Calculated properties

When C14H10Ga2Cl4O4 (space group P-1) is calculated with HSE06+D3(BJ) (remark: doubtful), the m_e* is 5.28 m_0.
We ran r²SCAN on iron carbide (Fe₃C₂) (space group Cmcm, No. 63) and found that its net magnetization is 0.81 Bohr magnetons per atom.
We ran BLYP on tantalum palladium antimonide (Ta₂PdSb₃) (space group P-4m2, No. 115) and found that its lowest Γ-point phonon frequency excluding acoustic modes (imaginary reported as negative) is 67.44 cm⁻¹.
When InGeP (space group R3m, No. 160) is calculated with DFT-LDA, the calculated band gap E_g is 0.00 eV.
As measured, unstrained AuIn2 (Fm-3m) has a volume of 22.91 Å³/atom (diffraction). When fluorite-type AuIn₂ (under uniaxial strain of +0.75% in the [111] direction) is calculated with GGA-PBEsol, the average volume per atom is 23.4 Å^3/atom.
We ran SevenNet-l3i5 (machine-learned potential) on GeSiO₄ (space group F-43m, No. 216) (remark: without LO-TO splitting) and found that its highest-frequency Γ mode without LO–TO splitting is 1111 cm⁻¹.
We ran HSEsol on intermetallic Gd₃Cd₇ (space group Cmmm, No. 65) and found that its net magnetization is 2.22 Bohr magnetons per atom.
We ran HSE on intermetallic CoCu₂AuIn₂ (space group P-4m2, No. 115) and found that its calculated band gap E_g is 0.00 eV.
We ran r²SCAN on intermetallic Co₃Pt₅ (space group Pmm2, No. 25) and found that its formation energy per atom is -0.03 eV per atom.
We ran LAK on barium osmium bismuth oxide (Ba₂OsBiO₆) (space group R-3, No. 148) (remark: doubtful: the run may have ended in a false, metastable or unconverged electronic or spin state) and found that its net magnetization is 0.00 Bohr magnetons per atom.
When TiNb6Ga (space group Amm2) is calculated with MACE-MPA-0 (machine-learned potential) (remark: without LO-TO splitting), the highest-frequency Γ mode without LO–TO splitting is 225 cm⁻¹.
When Zn2CdHgSe4 (space group I-42m) is calculated with HSE, the formation energy per atom is -0.69 eV per atom.